## zabuyelite (lithium carbonate) (space group No. 15), (001) surface plane, slab thickness = 11.5 Å
HSE06@PBE results
calculated minimum vertical band gap: 6.943 eV
experimental value: bulk Li2CO3 (C2/c): optical gap 7.5 eV (roughly, between 7.1 and 7.6 eV by the onset's assumed shape, at 295 K, by reflection electron energy loss spectroscopy)

## BiInSb$_{2}$Te$_{6}$ (space group No. 8), atomically thin sheet, thickness 1 layer
DFT-LDA results
calculated minimum vertical band gap: 0.823 eV

## strontium magnesium nitride SrMg$_{2}$N$_{2}$ (space group No. 164)
PBE+D3(BJ) results
calculated minimum vertical band gap: 1.651 eV

## indium gallium oxide InGaO$_{3}$ (space group No. 148)
HSE06@PBE results
calculated minimum vertical band gap: 3.715 eV
experimental value: InGaO3 (β-Ga2O3 type, C2/m): band gap 3.3 eV (approximate)

## cubic gallium nitride(110), slab thickness = 11.3 Å
BLYP results
calculated minimum vertical band gap: 1.467 eV
experimental value: bulk GaN (zincblende, F-43m): band gap 3.28 eV

## MgGeP$_{2}$ (magnesium germanium phosphide) (space group No. 122), (110) surface plane, slab thickness = 4.1 Å
HSE06@PBE results
calculated minimum vertical band gap: 2.135 eV
experimental value: bulk MgGeP2 (sphalerite, F-43m): band gap 2.0 eV

## ordered SnSe$_{0.5}$Te$_{0.5}$ (space group No. 11)
rev-vdW-DF2 results
calculated minimum vertical band gap: 0.499 eV

## calcium cadmium phosphide CaCd$_{2}$P$_{2}$ (space group No. 164), (11$\bar{2}$0) surface plane, slab thickness = 8.6 Å
r2SCAN meta-GGA results
calculated minimum vertical band gap: 1.086 eV
experimental value: bulk CaCd2P2 (P-3m1): band gap 1.58 eV (powder, photoluminescence)

## WS$_{2}$ (tungsten disulfide) (space group No. 194), atomically thin sheet, 2L
DFT-LDA results
calculated minimum vertical band gap: 1.907 eV
experimental value: WS2 (P63/mmc): smallest direct gap 1.97 eV (roughly, as the A exciton's energy, at an unstated temperature, by spectroscopic ellipsometry, on exfoliated multilayer flakes)

## FeSi-type OsSi (space group P213)
r2SCAN meta-GGA results
calculated minimum vertical band gap: 0.669 eV
experimental value: band gap 0.34 eV (direct)

## SnSb$_{2}$S$_{2}$Te$_{2}$ (space group No. 160), atomically thin sheet, thickness 1 layer
HSE06 hybrid DFT results
calculated minimum vertical band gap: 0.661 eV

## ZrS$_{2}$ (zirconium disulfide) (space group No. 186), atomically thin sheet, 2L
HSE06@PBE results
calculated minimum vertical band gap: 2.820 eV

## Li$_{3}$Bi (lithium bismuthide) (space group No. 194), (0001) surface plane, slab thickness = 17.0 Å
HSE06+D3(BJ) results
calculated minimum vertical band gap: 1.391 eV

## MoSSe (space group No. 164), atomically thin sheet, 2L
DFT (PBEsol) results
calculated minimum vertical band gap: 1.643 eV

## MgSbSe$_{3}$ (space group No. 148), atomically thin sheet, 3L
HSE06 hybrid DFT results
calculated minimum vertical band gap: 1.855 eV

## strontium tin sulfide SrSnS$_{2}$ (space group No. 14)
DFT (PBEsol) results
calculated minimum vertical band gap: 1.143 eV